DFT results

ZrSF2 (P4/mmm, no. 123) was studied in r²SCAN (remark: doubtful), where its mean nearest-neighbor separation equals 2.175 Å and its average nearest-neighbor distance at the 4-coordinate Zr site equals 2.086 Å.

epsilon-Ti2N (P4_2/mnm, no. 136) was studied in SCAN, where its average DOS within approximately ±0.2 eV of the Fermi level equals 0.462 states/eV per atom.

Within GGA-PBE, BiSbCr2O6 (R3) is found to have a maximum local spin moment of 2.472 μ_B.

Within GW (G0W0 from PBE), GaBN2 (R3m, no. 160) (at 20 GPa) is found to have a calculated minimum vertical band gap of 5.205 eV.

Within GGA-PBEsol, Mg2AsCl (R3m) (-1.5% biaxial strain in the (0001) plane) is found to have a strain energy per atom of 3.228 meV/atom and a mean in-plane stress (negative in compression) of -1.330 GPa.

Within GGA-PBEsol, rock-salt YN (Fm-3m, no. 225) is found to have an a of 4.848 Å, a calculated density of 5.998 g/cm³ and a mean nearest-neighbor separation of 2.424 Å. In the lab, it shows a = 4.877 Å (NaCl type, 296 K) and a density of 5.887 g/cm³ (X-ray).

Within PBE+U, K4V2O5 (C2/c) is found to have a formation energy of -2.00 eV atom⁻¹.

WC-type VN (P-6m2) was studied in GGA-PBEsol, where its V/N equals 8.3 Å³ per atom. Experimentally, VN (Fm-3m) has a volume of 8.82 Å³/atom (293 K, diffraction).

TiIrCo2 (P4/mmm, no. 123) was studied in MACE-MPA-0 (machine-learned potential), where its V/N equals 12.7 Å³ per atom.

SnGeO4 (P2/c) (+2% biaxial strain in the (001) plane, other dimensions held) was studied in HSE06@PBE, where its calculated E_gap equals 2.40 eV.

Within MACE-MPA-0 (machine-learned potential), cubic SrHfO3 (Pm-3m, no. 221) is found to have a V/N of 14.2 Å³ per atom.

Within GGA-PBE, Fe3Ni (Pm-3m, no. 221) (fixed Fe3Pt cell) is found to have a mean nearest-neighbor separation of 2.642 Å and an average nearest-neighbor distance at the 12-coordinate Ni site of 2.642 Å.